Computed values

When ordered GaP0.8As0.2 (space group Imm2, orthorhombic) is calculated with DFT (r2SCAN), the longitudinal acoustic velocity (polycrystalline average) is 6.045 km/s, the polycrystalline shear wave velocity is 3.590 km/s and the Debye temperature from elastic wave velocities is 430.9 K.

We ran DFT (r2SCAN) on Y2LuAlO (space group P4/mmm) (at 5 GPa) (remark: without LO-TO splitting) and found that its highest optical phonon frequency at Γ is 465 1/cm.

We ran SevenNet-l3i5 (machine-learned potential) on Lu2N3Zr (space group P-3m1, trigonal) and found that its V/N is 12.9 Å³/atom.

When ordered Hf0.5Ti0.5Te2 (space group P2/m, monoclinic) (at 1.5 gigapascals) is calculated with rVV10 (remark: without LO-TO splitting), the highest optical phonon frequency at Γ is 234 1/cm.

We ran DFT-PBEsol on defect chalcopyrite Al2Te4Zn and found that its conduction-band effective mass is 0.32 m₀.

We ran hybrid DFT (HSE06) on rhombohedral BN and found that its calculated Eg is 5.39 eV. Experiment gives it an optical gap of 5.95 eV (3-layer polytype, 8 K, micro-photoluminescence).

When 1T-Se2V (-1.6% equibiaxial strain in (0001)) is calculated with HSE06+D3(BJ), the density of electronic states g(E) within roughly 0.2 eV on either side of the Fermi level is 0.107 states/eV per atom, the spin polarization ratio near the Fermi energy is 38.15 % and the maximum atom-resolved spin moment is 1.409 μB.

When Al4N3P (space group P3m1, trigonal) is calculated with hybrid DFT (HSE06), the V/N is 12.4 Å³/atom.

We ran DFT (r2SCAN) on MnPt5 (space group Cmmm, orthorhombic) and found that its density of electronic states g(E) within roughly 0.2 eV on either side of the Fermi level is 0.799 states/eV per atom, its spin polarization ratio near the Fermi energy is 19.99 % and its maximum atom-resolved spin moment is 4.164 μB.

We ran DFT (LDA) on AlHPRb (space group P63mc, hexagonal) (-1.5% equibiaxial strain in (0001)) (remark: without LO-TO splitting) and found that its highest optical phonon frequency at Γ is 1689 1/cm.

When zinc-blende CdSe (space group F-43m, cubic) (-2.4% [111] uniaxial strain, lateral dimensions fixed) is calculated with DFT-PBEsol, the strain energy is 4.761 meV atom⁻¹ and the applied uniaxial stress (σ > 0 for tension) is -2.001 GPa.

We ran DFT (r2SCAN) on Cs2KLa3Se5Te (space group Cm, monoclinic) and found that its calculated Eg is 2.46 eV.

When Al2AsIn2P3 (space group P-4m2, tetragonal) (+3% [110] uniaxial strain, lateral dimensions fixed) is calculated with GFN1-xTB (tight binding) (remark: without LO-TO splitting), the highest optical phonon frequency at Γ is 352 1/cm.

We ran MACE-MPA-0 (machine-learned potential) on C2CaIr2 (space group Fddd, orthorhombic) and found that its modulus of rigidity (Hill average) is 38.63 GPa, its modulus of elasticity (Hill average) is 107.2 GPa, its ν_VRH is 0.388, its longitudinal acoustic velocity (polycrystalline average) is 4.464 km/s, its polycrystalline shear wave velocity is 1.910 km/s and its Debye temperature from elastic wave velocities is 266.2 K.

When InLiSSe (space group I212121, orthorhombic) is calculated with SevenNet-l3i5 (machine-learned potential), the V/N is 25.2 Å³/atom.

We ran DFT-PBEsol on B4GaN3P2 (space group Imm2, orthorhombic) and found that its conduction-band effective mass is 0.43 m₀.

When CdIn6Y3Zn2 (space group C2/m, monoclinic) (+1% uniaxial strain parallel to [010]) is calculated with PET-OMAD-S (machine-learned potential), the V/N is 22.4 Å³/atom.

When cubic perovskite CsCaCl3 (space group Pm-3m) is calculated with GW (G0W0@HSE06), the calculated minimum direct energy gap is 8.673 eV.

When ordered Sn0.375Ge0.625 (space group P-4m2, tetragonal) (+0.75% equibiaxial strain in (110)) is calculated with PET-MAD-S 1.6 (machine-learned potential), the frequency of the lowest Γ-point optical mode (negative values denote imaginary frequencies) is 49.38 1/cm.

When C2Nb3 (space group P4/mbm, tetragonal) is calculated with SOGGA, the formation energy per atom is -0.29 eV per atom.

When Mn (space group R-3m) (-1% biaxial strain in the (0001) plane) is calculated with MEAM (force field), the strain energy is 1.818 meV atom⁻¹ and the average in-plane stress (tensile positive) is -2.450 GPa.

We ran r²SCAN+rVV10 on MnNi5 (space group Cmmm, orthorhombic) and found that its density of electronic states g(E) within roughly 0.2 eV on either side of the Fermi level is 0.656 states/eV per atom, its spin polarization ratio near the Fermi energy is -54.97 % and its maximum atom-resolved spin moment is 3.591 μB.

When IrTa2Ti (space group P42/mmc, tetragonal) is calculated with PET-OMat-S (machine-learned potential), the bulk modulus B0 is 214 GPa.

We ran PET-OMat-S (machine-learned potential) on N3NbTa2 (space group Ima2, orthorhombic) and found that its formation energy per atom is -1.15 eV per atom.

We ran DFT (LDA) on Cs5CuSb2 (space group R-3m) and found that its formation energy per atom is -0.40 eV per atom.

When CuPd2Zn (space group P-1, triclinic) is calculated with SG4, the V/N is 13.6 Å³/atom.

When CdHfZn4 (space group P6/mmm) is calculated with DFT (LDA), the formation energy per atom is -0.17 eV per atom.

When H4PtSr2 (space group I4/mmm, tetragonal) is calculated with r²SCAN+D3(BJ), the calculated Eg is 1.30 eV.

We ran DFT (r2SCAN) on Cu4Si (space group Im-3m) and found that its V/N is 14.8 Å³/atom.

We ran DFT (r2SCAN) on CaLaAgS3 (space group P21/m) and found that its formation energy per atom is -1.88 eV per atom.

We ran DFT-PBEsol on Ac2CaO4 (space group I4/mmm, tetragonal) and found that its frequency of the lowest Γ-point optical mode (negative values denote imaginary frequencies) is -125.4 1/cm.

When BiCrO3 (space group R3c, rhombohedral) is calculated with vdW-DF-cx (remark: doubtful: it includes the strain energy of another functional's geometry), the formation energy per atom is -1.72 eV per atom.